Simulation summary

According to HSE, the (0 1 0) surface of SrCa5Se6 in No. 12 (thickness t = 18.9 Å) has a calculated smallest direct gap of 2.649 eV.
At the HSE level, the (0 1 0) surface of GaAl4P4As in No. 8 (thickness t = 5.8 Å) shows a calculated smallest direct gap of 1.294 eV.
According to HSE, the (111) surface of Cs2PoAt6 in Fm-3m (13.8 Å film) has a calculated smallest direct gap of 1.861 eV.
According to HISS, the (100) surface of BeZnS2 in Pna21 (9.3 Å film) has a calculated smallest direct gap of 4.853 eV.
According to mBEEF, Sc6AlN7 in C2/m has a calculated smallest direct gap of 1.240 eV.
At the HSE level, the (11-20) surface of B5SbAs4 in No. 160 (thickness t = 3.4 Å) shows a calculated smallest direct gap of 2.170 eV.
At the HISS level, RaAs2O6 in No. 162 shows a calculated smallest direct gap of 6.510 eV.
According to DFT-LDA, the (11-20) surface of KScO2 in No. 194 (thickness t = 4.8 Å) has a calculated smallest direct gap of 2.124 eV.
According to AM05, Cd2OS in No. 36 (remark: doubtful: the gap is so narrow that the bands may be crossed or inverted) has a calculated smallest direct gap of 0.160 eV.
According to HSE, the (0 1 0) surface of AgBi2Se3Cl in No. 11 (thickness t = 8.2 Å) has a calculated smallest direct gap of 1.562 eV.
At the HSE12s level, the (1 1 0) surface of RbAlO2 in No. 122 (thickness t = 11.9 Å) shows a calculated smallest direct gap of 4.566 eV.
According to DFT-LDA, the (0 1 0) surface of Ga2O3 in No. 60 (thickness t = 5.0 Å) has a calculated smallest direct gap of 1.279 eV. Experimentally, bulk Ga2O3 (β, C2/m) has a smallest direct gap of 4.9 eV (ARPES).
At the HSE level, the (10-11) surface of SrO in No. 194 (thickness t = 9.0 Å) shows a calculated smallest direct gap of 3.039 eV. Measurements on bulk SrO (NaCl structure, Fm-3m) find a smallest direct gap of 5.79 eV (2 K, at X).
At the HSE level, the (0 1 0) surface of CdHg2STe2 in No. 36 (thickness t = 7.7 Å) shows a calculated smallest direct gap of 1.625 eV.
According to evGW0@r²SCAN, a two-dimensional (2D) nanosheet of BiScTe3 in No. 160 (layer number N = 1) has a calculated smallest direct gap of 1.045 eV.
At the HSE12 level, the (1 1 0) surface of Sb6S2Te7 in No. 12 (thickness t = 8.2 Å) shows a calculated smallest direct gap of 1.265 eV.
According to r²SCAN+D3(BJ), the (1 0 0) surface of Cd3Hg2S4Se in No. 119 (thickness t = 8.3 Å) has a calculated smallest direct gap of 1.278 eV.
According to GGA-PBEsol, the (1 0 0) surface of AlB2P2As in No. 119 (thickness t = 3.4 Å) has a calculated smallest direct gap of 1.131 eV.
At the HSE level, Ga3Al2P4Sb in No. 44 shows a calculated smallest direct gap of 1.511 eV.
At the HSE06+D3 level, a two-dimensional (2D) nanosheet of GaS2 in No. 2 (thickness of 3 layers) shows a calculated smallest direct gap of 2.200 eV and a hole mass (harmonic mean over directions) of 2.481 m_e.
At the r²SCAN level, the (010) surface of Ag2GeS2Te in Imm2 (11.9 Å film) shows a calculated smallest direct gap of 0.519 eV.
According to HSE, the (0 1 0) surface of Pb5CdSe6 in No. 12 (thickness t = 12.8 Å) has a calculated smallest direct gap of 1.647 eV.
According to HSE06+D3(BJ), WSSe in No. 51 has a calculated smallest direct gap of 1.843 eV and a hole mass (harmonic mean over directions) of 0.689 m_e. In experiments on WSSe (alloy, P63/mmc), the optical gap is 1.77 eV (1 layer, micro-photoluminescence peak).
According to HSE03, the (1 0 0) surface of paratellurite (TeO2) (thickness t = 12.1 Å) has a calculated smallest direct gap of 3.885 eV. In experiments on bulk TeO2 (alpha-TeO2 (paratellurite), P41212), the smallest direct gap is 3.79 eV (powder, diffuse reflectance spectroscopy).